CoSe4Ti2 (C2/m) by optB88-vdW (remark: doubtful: it includes the strain energy of another functional's geometry) => formation energy -0.9 eV/atom
NiHf (R-3m) by WC (remark: doubtful: it includes the strain energy of another functional's geometry) => formation energy -0.2 eV/atom; vs experimental value: NiHf (Cmcm): formation enthalpy -0.5006 eV/atom (298 K, direct synthesis calorimetry)
AgGa2NiZn4 (P4/mmm) by SevenNet-l3i5 (machine-learned potential) => formation energy 0.0 eV/atom
NiPd6Sn (P4/mmm) by optPBE-vdW => formation energy -0.2 eV/atom
PbSn2Te3 (P-3m1) by RPA@r2SCAN => formation energy -0.3 eV/atom
F6InPd (P2/c) by PBEsol => formation energy -1.8 eV/atom
AuPd2Te6 (P-31m) by HSE06 => formation energy -0.3 eV/atom
GeI4Li2 (I4/mmm) by SCAN (remark: doubtful: it includes the strain energy of another functional's geometry) => formation energy -0.8 eV/atom
Sc6Zn6In2Sn (C2/m) by vdW-DF-cx (remark: doubtful: it includes the strain energy of another functional's geometry) => formation energy -0.4 eV/atom
Sn2MnTe2F2 (P-4m2) by PBEsol => formation energy -1.0 eV/atom
In2PbTe4 (I422) by PET-OMat-S (machine-learned potential) => formation energy -0.3 eV/atom
Nb2Ni (Cmmm), Cmmm atomic arrangement by RPA@r2SCAN => formation energy 0.0 eV/atom
Pb7SSe4Te2 (R-3m) by PBEsol => formation energy -0.5 eV/atom
As2O2S2Se (C2/c) by MACE-MPA-0+D3(BJ) (machine-learned potential) => formation energy -0.4 eV/atom
MoSSe (Pm) by PET-OMat-S (machine-learned potential) (remark: doubtful: it includes the strain energy of another functional's geometry) => formation energy -0.8 eV/atom
AlCd2 (Immm) by SevenNet-l3i5 (machine-learned potential) (remark: doubtful: it relaxed to a cell whose proportions differ from the given one's by over 8%) => formation energy 0.1 eV/atom
KInMo2O8 (P-3m1) by HSE06 => formation energy -2.0 eV/atom
Fe2Rh5Pt (I4/mmm) by optB86b-vdW (remark: doubtful: it includes the strain energy of another functional's geometry) => formation energy -0.1 eV/atom
AlLa2Se6Ti (Fm-3m) by revTPSS (remark: doubtful: it includes the strain energy of another functional's geometry) => formation energy -1.3 eV/atom
AlAsAu3Sb (P21/m) by TM (remark: doubtful: it includes the strain energy of another functional's geometry) => formation energy 0.0 eV/atom
AsCu3 (Pm-3m) by PBEsol => formation energy 0.0 eV/atom; vs experimental value: AsCu3 (phase not stated): formation enthalpy -2.8 kcal/mol, or -0.0304 eV/atom (298 K)
Fe3Pb (P4mm) by MACE-MPA-0 (machine-learned potential) (remark: not the ground state; doubtful) => formation energy 0.4 eV/atom
N2NbRuZr (R3m) by PBEsol => formation energy -0.9 eV/atom
AgBa2NiSb2 (P-6m2) by HSE06 (remark: doubtful: it includes the strain energy of another functional's geometry) => formation energy -0.8 eV/atom